crystal; symmetry; case; functional; result; experiment
Lu3SnSe2; No. 71; (150) surface plane; DFT-r2SCAN; work function φ 3.13 eV; -
TlAsO3; No. 14; -; DFT-r2SCAN; compression modulus 24 GPa; -
LuZrHgIn5; P4/mmm; -; DFT-r2SCAN; formation energy -0.35 eV/atom; -
Ag3Au3Ge10P12; No. 160; (11-20) surface plane; r2SCAN+rVV10; E_surf 1.10 J/m^2; -
Ti2TaFe2NiAs3; No. 119; -; DFT-r2SCAN; net magnetic moment μ 0.00 μ_B/atom; -
MnFe3Co4; Im-3m; -; DFT-r2SCAN; formation energy -0.23 eV/atom; -
MgAl2SiN4; No. 31; -; DD-RSH-CAM; calculated bandgap difference (lowest direct − fundamental, DD-RSH-CAM) 0.14 eV; -
LaAlN2; I-42d; -; DFT-HSE06; static εr 24.6; -
hexagonal VB2; -; -; DFT-r2SCAN; cell volume per atom 7.8 Å^3/atom; volume 7.93 Å³/atom (295 K, diffraction)
LiAlS2; No. 122; -; evGW0; calculated electronic band gap 5.82 eV; -
NiP2; Pnnm; -; DFT-r2SCAN; formation energy -0.44 eV/atom; NiP2 (C2/c): formation enthalpy -129.3 kJ/mol (298 K, relative to white phosphorus)
Ti3W2Zn; No. 123; -; DFT-r2SCAN; "density 10.09 g/cm3; energy relative to competing phases 89 meV atom⁻¹; E_coh 5.28 eV/atom; DOS at the Fermi level 1.11 per eV per atom"; -
Ca4SbBr5; No. 141; -; r2SCAN+rVV10; cell volume per atom 32.3 Å^3/atom; -
BeAl2C2; No. 122; carriers: electrons; PBEsol, with the gap widened to HSE06's; "ion-clamped dielectric constant (Eg increased to the HSE06 value) 6.7; static dielectric constant with the band gap corrected to the HSE06 value 12.8"; -
AlTaO4; No. 13; -; DFT-r2SCAN; cell volume per atom 10.0 Å^3/atom; AlTaO4 (C2/m): volume 11.73 Å³/atom (diffraction)
BaCd2Sb2; No. 164; -; DFT-r2SCAN; "elastic shear modulus 20 GPa; Young modulus 51 GPa"; -